At the r2SCANh level, ZnI<sub>2</sub>Cl [C2, monoclinic] shows a calculated band gap of 2.77 eV.

According to Boltzmann equation in PET-MAD, on a structure that the potential relaxed and DFT didn't, TlCuTe<sub>2</sub> [P-4m2, tetragonal] (temperature: 300) has a share of the lattice thermal conductivity that is tunnelling between modes at 300 K by the Boltzmann equation in a learned potential of 0.83 %, a share of the heat-carrying phonons' scattering that is by four-phonon collisions at 300 K by the Boltzmann equation in a learned potential of 17.8 %, a free path beyond which half of the heat is carried at 300 K by the Boltzmann equation in a learned potential of 71.2 nm, a lattice thermal conductivity along a at 300 K by the Boltzmann equation in a learned potential of 5.77 W/(m K), a lattice thermal conductivity along b at 300 K by the Boltzmann equation in a learned potential of 5.77 W/(m K) and a lattice thermal conductivity along c at 300 K by the Boltzmann equation in a learned potential of 4.10 W/(m K).

According to r2SCAN meta-GGA, the TlInSe<sub>2</sub> (100) surface [Fd-3m, cubic] has an ionization energy of 4.74 eV.

At the r2SCAN meta-GGA level, AgPdAl2O4 [R-3m] shows a resistivity times mean free path of 48.2 10⁻¹⁶ Ω m², a resistivity times mean free path, along the best axis of 32.2 10⁻¹⁶ Ω m² and a spin polarisation of the current, negative for the minority spin of 0.00 %.

According to r2SCAN meta-GGA, Li2Mg2SiTe [R-3m] has a shear modulus of 33 GPa and a Young's modulus of 79 GPa.

According to r2SCAN meta-GGA, Li<sub>3</sub>BC<sub>2</sub> [C2/m, monoclinic] has a least plasma energy over polarisations of 2.43 eV, a ratio of the second-greatest to the greatest of the three principal plasma energies of 0.93, a share of sunlight that a flat surface absorbs of 37 %, a transmittance of daylight through a film 10 nm thick of 80 %, a plasmonic quality −ε1/ε2 at 633 nm of 2.52 and a reflectance at 633 nm of 61 %.

At the HSEsol level, Ga<sub>4</sub>SiTe<sub>4</sub> [I-4, tetragonal] shows an electronic permittivity of 9.89, a lowest optical vibration at Γ of 69 cm⁻¹ and a highest vibration at Γ, with the longitudinal shift of 390 cm⁻¹.

According to PET-OMAD, anharmonic (SCPH), on a structure that the potential relaxed and DFT didn't, WO3 [P4/ncc] (temperature: 600) has a lowest static frequency in the superlattice at 600 K by SCPH in a learned potential of 27 cm⁻¹, a static frequency of the softest mode that doubles the cell at 600 K by SCPH in a learned potential of 27 cm⁻¹, a static frequency of the lowest optical mode at Γ at 600 K by SCPH in a learned potential of 38 cm⁻¹, an anharmonicity σ, with zero-point motion, at 600 K by SCPH in a learned potential of 0.39, a volume at 600 K by SCPH in a learned potential of 13.86 Å³ per atom and a vibrational free energy at 600 K by SCPH in a learned potential of -43.0 meV per atom.

At the r2SCAN meta-GGA level, the TiWC<sub>2</sub> (10-12) surface [P6<sub>3</sub>/mmc, hexagonal] shows a work function of 4.91 eV.

According to HSE06 hybrid DFT, Cs<sub>2</sub>In<sub>2</sub>TeS<sub>3</sub> [Cm, monoclinic] has a calculated band gap of 3.04 eV.

At the r2SCAN meta-GGA level, Ni<sub>5</sub>CuZn<sub>3</sub> [I4mm, tetragonal] shows a shear modulus of 63 GPa and a Young's modulus of 168 GPa.

At the r2SCAN meta-GGA level, AgHg3Ti3NbO12 [R-3] shows a volume of 11.8 Å³/atom.

According to r2SCAN+rVV10, the Sb<sub>2</sub>OSe<sub>2</sub> (60-1) surface [C2/m, monoclinic] has a surface energy of 0.31 J/m2.

At the r2SCANh level, LiGaAl3P3Se2 [Cmc21] shows a net moment of 0.00 μB/atom.

At the r2SCAN meta-GGA level, Fe2Al2SiTe2 [P-3m1] shows a largest atomic moment of 2.11 μB, a magnetisation of 0.00 T, a size of the spin polarisation at Fermi level of 0.00 % and a lead of parallel spins over the best other order of -70 meV per magnetic atom.

At the r2SCAN+U level, MgNiPt2O6 [R3] shows a volume of 10.7 Å³/atom.

According to r2SCAN meta-GGA, Rb<sub>2</sub>Mo<sub>2</sub>O<sub>7</sub> [Cmce, orthorhombic] has a volume of 18.6 Å³/atom. When Rb2Mo2O7 (Ama2) is measured, the volume is 17.76 Å³/atom (293 K, diffraction).

According to r2SCAN+D4, Mo<sub>4</sub>P<sub>3</sub>Te<sub>2</sub> [R3m, rhombohedral] has a density of 7.58 g/cm³, an energy above competing phases of 48 meV/atom and a states at Fermi level of 0.28 per eV per atom.

According to r2SCAN meta-GGA, La<sub>2</sub>Rh<sub>5</sub>PtB<sub>4</sub> [Pmmm, orthorhombic] has a volume of 13.8 Å³/atom.

According to r2SCAN meta-GGA, Fe<sub>5</sub>Al<sub>3</sub> [Im-3m, cubic] has a density of 5.99 g/cm³, an energy above competing phases of 101 meV/atom, a cohesive energy of 4.39 eV/atom and a states at Fermi level of 0.78 per eV per atom.

According to r2SCAN with independent particles and HSE06's gap, at long wavelengths, orthorhombic BiNbO<sub>4</sub> (gap: HSE06, wavelength: 365, thickness: 500) has a long-wave refractive index by independent particles of 2.26 and a long-wave birefringence by independent particles of 0.028.

According to r2SCAN meta-GGA, Tl<sub>2</sub>Ag<sub>2</sub>HgZn<sub>3</sub>As<sub>4</sub>Se<sub>12</sub> [P1, triclinic] has a shear modulus of 10 GPa and a Young's modulus of 26 GPa.

At the r2SCAN meta-GGA level, the MgGaAlO<sub>4</sub> (001) surface [Imma, orthorhombic] shows a surface energy of 1.69 J/m2.

At the linear response in r2SCAN level, V<sub>6</sub>CoAl [Pm-3, cubic] (spin-orbit: if heavy) shows an electron-phonon coupling λ of 0.94.

At the r2SCAN+rVV10 level, Cs<sub>3</sub>(P<sub>2</sub>O<sub>2</sub>F<sub>10</sub>)(PF<sub>6</sub>) [P-1, triclinic] shows a bulk modulus of 21 GPa.

At the r2SCAN meta-GGA level, ZnBe<sub>26</sub>O<sub>27</sub> [F-43m, cubic] shows a volume of 7.0 Å³/atom.

According to r2SCAN meta-GGA, CdIn2GeN4 [I-42m] has a density of 6.83 g/cm³, an energy above competing phases of 13 meV/atom and a cohesive energy of 3.70 eV/atom.

At the r2SCAN meta-GGA level, Ir<sub>2</sub>Ga<sub>3</sub> [P-3m1, trigonal] shows a density of 12.53 g/cm³, an energy above competing phases of 86 meV/atom, a cohesive energy of 4.97 eV/atom and a states at Fermi level of 0.55 per eV per atom.

At the HSE06 hybrid DFT level, Bi<sub>2</sub>Sb<sub>2</sub>C<sub>3</sub>H<sub>6</sub>Te<sub>5</sub>Cl<sub>2</sub> [P1, triclinic] shows a calculated band gap of 0.90 eV.

At the HSE06 hybrid DFT level, Mg<sub>5</sub>Si<sub>2</sub>N<sub>6</sub> [C222, orthorhombic] shows a calculated least direct gap of 3.61 eV, a density of 3.20 g/cm³ and an energy above competing phases of 403 meV/atom.

According to HSE06 hybrid DFT, Ge2SiAs [R-3m] has a calculated band gap of 0.47 eV.

At the GGA-PBEsol level, PbSc<sub>3</sub>Te<sub>6</sub> [C2/m, monoclinic] shows a bulk modulus of 30 GPa.